According to DFT-PBE, a neutral interstitial O atom (O<sub>i</sub>) in Ru<sub>3</sub>Ta (Pm-3m) (32-site supercell) has a D(E) averaged from about 0.4 eV below to about 0.4 eV above E<sub>F</sub> of 0.940 states/eV per atom.
At the DFT-PBE level, the (10-10) facet of PtSeTe (P-3m1) (6.8 Å slab) (remark: doubtful: it includes the strain energy of another functional's geometry) shows a γ<sub>surf</sub> of 0.34 J/m2.
According to DFT-PBE, the (010) facet of MnCoBaGe<sub>2</sub> (Fdd2) (5.3 Å slab) has an average distance from each atom to its closest neighbor of 2.571 Å, a slab thickness between the outermost nuclei of 3.919 Å and a minimum interatomic distance of 2.377 Å.
According to DFT-PBEsol, Ge (Cmcm) has a mean atomic volume of 23.1 A^3/atom. In the lab, Ge (Fd-3m) shows a volume of 22.64 Å³/atom (298 K, diffraction).